Simulation summary

According to PET-OMAD-S (machine-learned potential), cubic perovskite BaSnO<sub>3</sub> (+1% isotropic strain within the (111) plane) has an atomic volume of 14.2 A^3/atom. Experimentally, unstrained BaSnO3 (Pm-3m) has a volume of 13.87 Å³/atom (diffraction).
According to DFT-PBEsol, CsLaSn<sub>2</sub>O<sub>6</sub> [I-42m] (remark: doubtful) has an orientationally averaged effective hole mass (harmonic average) of 1.958 m0.
According to DFT-PBEsol, cubic diamond (C) has a K<sub>0</sub> of 454 GPa. As measured, it has a bulk modulus of 443 GPa (diamond, 298 K).
At the revPBE level, CdTe [P6<sub>4</sub>22] shows a G<sub>VRH</sub> of 16.92 GPa, a modulus of elasticity (Hill average) of 44.50 GPa, a ν<sub>VRH</sub> of 0.315, an aggregate compressional wave velocity V<sub>P</sub> of 3.246 km/s, a polycrystalline transverse sound velocity of 1.687 km/s and a Debye characteristic temperature from elastic data of 174.3 K. In experiments on CdTe (F-43m), the shear modulus is 14.2 GPa and the Poisson's ratio is 0.4. In experiments on CdTe (zincblende, F-43m), the Young's modulus is 37 GPa, the longitudinal speed of sound is 3.4 km/s (300 K), the transverse speed of sound is 1.7 km/s (300 K) and the Debye temperature is 160 K (calorimetric, low-temperature limit).
At the LAK level, MoSeTe [P6<sub>3</sub>mc] shows a theoretical band-gap energy of 0.73 eV.
At the DFT (LDA) level, PbSnCdSe3 [I4mm] (at 8 GPa) shows a mean density of states in a window of roughly ±0.2 eV centred on E<sub>F</sub> of 0.099 states/eV per atom.
At the DFT-PBE level, ZrTaSi<sub>4</sub> [F222] (fixed TiTaSi<sub>4</sub> cell) shows a theoretical band-gap energy of 0.00 eV.
At the r2SCAN+SOC level, LaIrGe [I4<sub>1</sub>md] shows an atomic volume of 22.7 A^3/atom.
According to DFT-PBE, TiW [Cmmm] (+3.6% uniaxial strain along [001]) (remark: without LO-TO splitting) has a highest phonon wavenumber at q = 0 (without LO–TO splitting) of 220 cm-1.
According to GFN1-xTB (tight binding), 8H-SiC [P6<sub>3</sub>mc] has a conduction-band effective mass of 0.53 m0. In the lab, SiC (α, wurtzite, P63mc) shows an electron mass of 0.6 m_e.
According to DFT-PBEsol, Cd5S4Te [I-4m2] has a ΔH<sub>f</sub> of -0.55 eV per atom.
At the PET-OMat-S (machine-learned potential) level, Co<sub>3</sub>Ni<sub>5</sub>B<sub>4</sub> [Amm2] (-3% isotropic strain within the (001) plane) shows an E<sub>strain</sub> of 22.98 meV/atom and a mean biaxial stress (tension positive) of -14.72 GPa.
According to PET-MAD-S 1.6 (machine-learned potential), HfSiO4 [F-43m] (-2.25% biaxial strain in the (001) plane, other dimensions held) has an E<sub>strain</sub> of 17.07 meV/atom and a mean biaxial stress (tension positive) of -5.544 GPa.
According to PBE+U, BaMn<sub>3</sub>SnO<sub>9</sub> [P-6c2] has a magnetic moment per atom of 0.64 μ_B/atom.
At the DFT-PBEsol level, AgBSi [P6<sub>3</sub>/mmc] (P = 10 GPa) shows a relative volume change of -7.303 %.
According to GW (G0W0 from LDA), zinc-blende BP [F-43m] has a theoretical direct gap E<sub>g</sub>,dir of 4.259 eV. Measurements on BP (F-43m) find a smallest direct gap of 4.25 eV (film, photo- and electroreflectance).
At the PBE+D3(BJ) level, Ta<sub>2</sub>WMoS<sub>8</sub> [Pmm2] (uniaxial strain ε = +1.6% along [100]) shows an atomic volume of 18.3 A^3/atom.
According to DFT-PBEsol, AuIn<sub>2</sub> [Fm-3m] has a mean density of states in a window of roughly ±0.2 eV centred on E<sub>F</sub> of 0.347 states/eV per atom, a Fermi velocity averaged over the Fermi surface of 11.40 10⁵ m/s, a G<sub>VRH</sub> of 22.15 GPa, a modulus of elasticity (Hill average) of 60.19 GPa, a C<sub>11</sub> of 95.54 GPa and a C<sub>12</sub> of 58.56 GPa.
According to PET-OMat-S (machine-learned potential), 3R-CuAlO<sub>2</sub> (-0.8% isotropic strain within the (0001) plane) has an E<sub>strain</sub> of 1.358 meV/atom and a mean biaxial stress (tension positive) of -2.732 GPa.
At the DFT-PBEsol level, L12 Pt3Ag [Pm-3m] shows an atomic volume of 15.3 A^3/atom. Experiment gives it a volume of 14.83 Å³/atom (diffraction).
At the PBE+D3 level, Al<sub>6</sub>P<sub>5</sub>As [P3m1] shows an atomic volume of 21.0 A^3/atom.
At the DFT (LDA) level, NbS<sub>2</sub> [P6<sub>3</sub>/mmc] shows a ΔH<sub>f</sub> of -1.27 eV per atom. Experimentally, NbS2 (phase not stated) has a formation enthalpy of -356 kJ/mol (298.15 K).
According to DFT (LDA), AlB<sub>5</sub>P<sub>6</sub> [P-6m2] (remark: doubtful: it includes the strain energy of another functional's geometry) has a ΔH<sub>f</sub> of 0.38 eV per atom.
At the PW91 level, a sheet of Mg2GeBr6 shows a theoretical direct gap E<sub>g</sub>,dir of 3.386 eV.
According to DFT-r2SCAN, ZnS [P6<sub>3</sub>/mmc] has a volumetric mass density of 4.930 g cm⁻³, a mean nearest-neighbour (NN) spacing of 2.541 Å, a lattice parameter a of 3.592 Å, a c-axis lattice parameter of 5.875 Å and a smallest separation between any zinc atom and another atom of 2.541 Å. In experiments on ZnS (wurtzite, P63mc), the density is 4.09 g/cm³ (natural mineral).
At the SCAN level, NdB6 [Pm-3m] (at 2.5 GPa) shows a mean density of states in a window of roughly ±0.2 eV centred on E<sub>F</sub> of 0.392 states/eV per atom, a spin polarization near the Fermi level of 79.53 % and a maximum local spin moment of 2.863 μ_B. Experiment gives NdB6 (Pm-3m) at ambient pressure an ordered moment of 1.74 μB (for Nd, roughly).
At the DFT (LDA) level, GeTaCSn [P3m1] (remark: doubtful: it includes the strain energy of another functional's geometry) shows a ΔH<sub>f</sub> of 0.68 eV per atom.
At the DFT-PBE level, IrPtAgAl [P4mm] shows an atomic volume of 15.5 A^3/atom.
At the DFT-PBEsol level, HfZrSnGeO<sub>8</sub> [Pm] (-1.5% axial strain along [001] at fixed cross-section) shows an orientationally averaged effective hole mass (harmonic average) of 1.709 m0, an E<sub>strain</sub> of 2.547 meV/atom and a uniaxial stress (+ tensile, − compressive) of -4.170 GPa.
According to DFT-PBE, GaAlN2 [Pmn21] (+0.8% biaxial strain in the (001) plane) has an orientationally averaged effective hole mass (harmonic average) of 0.565 m0, an E<sub>strain</sub> of 1.796 meV/atom and a mean biaxial stress (tension positive) of 3.300 GPa.
At the PET-OMat-S+D3(BJ) (machine-learned potential) level, WMoSe4 [P-6m2] (+1.5% biaxial strain in the (0001) plane) shows a min. optical phonon freq. at Γ (imag. as negative) of 23.69 cm-1.
At the DFT-r2SCAN level, Al<sub>5</sub>B<sub>2</sub>P<sub>7</sub> [R3m] shows a ΔH<sub>f</sub> of -0.44 eV per atom.